DFT results

At the r2SCAN50 level, InAl2BN4 [P-42m] shows a computed Eg (direct) of 6.251 eV. At the PET-OMAD-S (machine-learned potential) level, cinnabar mercuric telluride (+2% biaxial strain parallel to (11-20)) (remark: without LO-TO splitting) shows a highest phonon wavenumber at q = 0 (without LO–TO splitting) of 167 cm-1. When HgTe (zinc blende, F-43m) is measured, the highest zone-centre phonon is 116 cm⁻¹ (film, 1.5 K, resonant Raman scattering). According to r2SCAN+SOC, Mg3Ir2RhGa3 [P-62m] has an average volume per atom of 15.5 Å³/atom. At the HSE06 level, zincblende cuprous iodide shows a computed Eg (direct) of 2.602 eV. When it is measured, the band gap is 3.12 eV (zincblende, 4 K, exciton absorption series). According to revTPSS, ordered Mg0.5Zn0.5Se [R3m] (under 6 GPa pressure) has a computed band gap of 2.18 eV. At the SCAN level, digallium pentatelluride [I4/m] shows a computed band gap of 1.19 eV. Experimentally, Ga2Te5 (I4/m) has a smallest direct gap of 1.36 eV (film, optical absorption corrected for scattering). According to r2SCAN, InAlBP3 [Pmn2_1] has a B0 of 93 GPa. At the r2SCAN level, Mn4GaC [I422] (remark: not the ground state; doubtful) shows a density of states within about 0.2 eV of the Fermi energy of 0.976 states/eV per atom. At the PBEsol level, Cs2SrCdBi2 [P-4m2] shows a lowest zone-center optical phonon frequency (negative if imaginary) of 38.78 cm-1. At the r2SCAN+D3(BJ) level, LiLa2NbO6 [P21/c] shows a computed band gap of 3.96 eV. According to LDA, LiCaCoH6 [F-43m] has a Poisson's ratio νH in the Hill approximation of 0.245, a polycrystalline P-wave velocity of 6.215 km s⁻¹, a shear sound speed (polycrystalline) of 3.614 km s⁻¹ and a Debye temperature from elastic constants of 596.3 K. According to HLE17, K2ScSbTe4 [P2/m] has an average electron effective mass of 0.35 m_e.